We ran r²SCAN on HfPt2Zn4 (#139) and found that its volume is 15.3 Å³ per atom.
We ran r²SCAN on Pu2Cu7 (#63) and found that its volume is 15.3 Å³ per atom.
We ran HSEsol on Ag16MgBe7Si8Te32 (#82) and found that its volume is 27.5 Å³ per atom.
Experiment gives Pb2TeO5 (C2/c) a volume of 14.66 Å³/atom (diffraction). When Pb2TeO5 (#15) is calculated with HSE06, the volume is 14.9 Å³ per atom.
Measurements on CaAl2Si2 (P-3m1) find a volume of 21.11 Å³/atom (diffraction). When CaAl2Si2 (#164) is calculated with r²SCAN, the volume is 21.1 Å³ per atom.
We ran r2SCAN+rVV10 on Y3C2 (P-3m1) and found that its volume is 21.0 Å³ per atom.
When Pr3SbO7 (#63) is calculated with r²SCAN, the volume is 14.7 Å³ per atom.
We ran r²SCAN on HfRuP (P-62m) and found that its volume is 14.9 Å³ per atom.